* BeIBr (Ima2, #46), -3.6% biaxial strain in (001), no Poisson relaxation: PBEsol calculated Eg (direct) 4.777 eV
* kalsilite (KAlSiO₄) (P6₃, #173): HSE06@PBE calculated Eg (direct) 6.410 eV
* t-hafnium oxide: HSE06@PBE calculated Eg (direct) 6.530 eV [expt.: HfO2 (phase not stated): smallest direct gap 5.9 eV]
* InGa₃Te₄ (P3m1, #156): LDA (remark: doubtful: the gap is so narrow that the bands may be crossed or inverted) calculated Eg (direct) 0.158 eV
* zinc-blende GaAs (F-43m), +6.75% shear strain between [110] and [001]: PBE0@PBE calculated Eg (direct) 1.078 eV [expt.: unstrained GaAs (cubic, F-43m): band gap 1.4 eV (298 K)]
* W₂SSe₃ (Pmn2₁, #31), -0.75% (001) biaxial strain: r2SCAN calculated Eg (direct) 1.242 eV
* KBiTe₂ (R3̄m, #166), -0.8% (0001) biaxial strain: WC calculated Eg (direct) 1.212 eV
* HfZrS4, sheet, +2% uniaxial strain in its plane, at right angles to a shortest lattice vector: PBE0@PBE calculated Eg (direct) 2.922 eV
* Ga2AlAs2Sb (Cm): HSE06 calculated Eg (direct) 1.151 eV
* nickel oxide (P4₂/mmc, #131): PBE+U calculated Eg (direct) 1.225 eV [expt.: NiO (R-3m): band gap 4.0 eV (powder, O K-edge x-ray emission and absorption)]
* ScAlN₂ (Pna2₁, #33): PBE calculated Eg (direct) 3.064 eV
* BST50 (Amm2, #38), +0.5% uniaxial deformation along [100]: rev-vdW-DF2 calculated Eg (direct) 2.308 eV [expt.: BaSrTi2O6 (alloy, Pm-3m): smallest direct gap 3.96 eV (film, optical transmittance)]
* lithium zinc thiophosphate (I4̄, #82): r2SCAN calculated Eg (direct) 3.427 eV
* Pb2TiZrO6 (P4/mmm): LDA calculated Eg (direct) 1.600 eV
* K2GaBO4 (F-43m), at 7.5 GPa: GW (G₀W₀@PBE) calculated Eg (direct) 6.111 eV
* cinnabar-type mercury selenide (P3₂21, #154): HSEsol calculated Eg (direct) 1.232 eV [expt.: HgSe (F-43m): band gap 0.0 eV (zero-gap material)]
* Ba₂BiNbO₆ (Pmm2, #25): revPBE calculated Eg (direct) 2.346 eV [expt.: Ba2BiNbO6 (double perovskite, R-3): smallest direct gap 3.24 eV (film, UV-vis transmission and reflection)]
* Sn₂Ge₂SSe₃ (Pm, #6), -3% biaxial strain in (001), no Poisson relaxation: PBEsol0 calculated Eg (direct) 1.633 eV
* galena (lead sulfide) (Fm3̄m, #225), +1.5% (001) biaxial strain: GW (G₀W₀@PBE) calculated Eg (direct) 0.882 eV [expt.: unstrained PbS (rocksalt, Fm-3m): smallest direct gap 0.41 eV (300 K, direct)]
* YLuO₃ (P3̄m1, #164), +0.5% (0001) biaxial strain: HSE06@PBE calculated Eg (direct) 6.231 eV
* Li₁₆TaNbP₈O (R3, #146), +1.5% (0001) biaxial strain: PBE calculated Eg (direct) 1.920 eV
* La2ReO5 (I4/m), -0.5% uniaxial strain along [110]: vdW-DF-cx calculated Eg (direct) 1.019 eV
* Al₄Se₃S (P3m1, #156), same cell size and shape as Ga₄Se₃S: r2SCAN calculated Eg (direct) 2.485 eV
* Sn₃Se₄S₂, nanosheet, uniaxial ΔL/L0 = -1% along the in-plane direction orthogonal to a shortest lattice vector: PBEsol calculated Eg (direct) 1.305 eV
* rhombohedral barium titanate: LDA calculated Eg (direct) 2.618 eV [expt.: BaTiO3 (tetragonal, P4mm): smallest direct gap 3.13 eV (single crystal, 298 K, from k^2 extrapolation, optical absorption edge)]
* cubic strontium zirconate (Pm3̄m, #221): TASK calculated Eg (direct) 4.889 eV
* Li₂CdZnP₂ (R3m, #160), -4.5% uniaxial deformation along [11̄00]: HSE06@PBE calculated Eg (direct) 1.514 eV
* Sc₂InGaAl₂N₆ (C2, #5): vdW-DF calculated Eg (direct) 2.165 eV
* rock salt cesium chloride: GW (G₀W₀@LDA) calculated Eg (direct) 7.487 eV [expt.: CsCl (Pm-3m): band gap 8.1 eV]
* chalcopyrite magnesium silicon nitride (I4̄2d, #122), +0.5% uniaxial deformation along [001]: PBE calculated Eg (direct) 3.718 eV [expt.: MgSiN2 (Pna21): smallest direct gap 6.35 eV (film, optical transmittance)]
* Rh2O3(II)-type indium oxide, shear strain of +4.5% between the [010] and [100] directions: BLYP calculated Eg (direct) 0.755 eV [expt.: unstrained In2O3 (Ia-3): band gap 2.89 eV]
* HZO (Pc, #7), -2.4% biaxial strain in (001), no Poisson relaxation: HSE06@PBE calculated Eg (direct) 6.232 eV